Computed values

[revTPSS] hcp Co [P6_3/mmc]: spin moment of Co = 1.69 μB; vs expt.: ordered moment 1.71 μB (powder, for Co)
[r2SCAN+D4] Co2MnSn [Fm-3m]: spin moment of Co = 1.06 μB, spin moment of Mn = 3.38 μB; vs expt.: ordered moment 0.75 μB (L2_1, for Co), ordered moment 3.6 μB (L2_1, for Mn)
[MS2] trirutile CoO6Sb2: spin moment of Co = 2.52 μB; vs expt.: ordered moment 3.3 μB (powder, for Co, neutron diffraction)
[r2SCAN0] full-Heusler Co2FeSi: spin moment of Co = 1.62 μB, spin moment of Fe = 3.38 μB; vs expt.: ordered moment 1.2 μB (L2_1 full Heusler, for Co, 300 K, XMCD at L2), ordered moment 2.6 μB (L2_1 full Heusler, for Fe, 300 K, XMCD at L2)
[MS2] CoF3Rb [Pm-3m]: spin moment of Co = 2.57 μB; vs expt.: CoF3Rb (phase not stated): ordered moment 3 μB (for Co, 4.2 K)
[HSE06+D3] B20 CoSi: spin moment of Co = 1.15 μB
[revPBE] Heusler Co2SnTi: spin moment of Co = 1.09 μB, spin moment of Ti = 0.07 μB; vs expt.: ordered moment 1.03 μB (for Co, Moment per Co)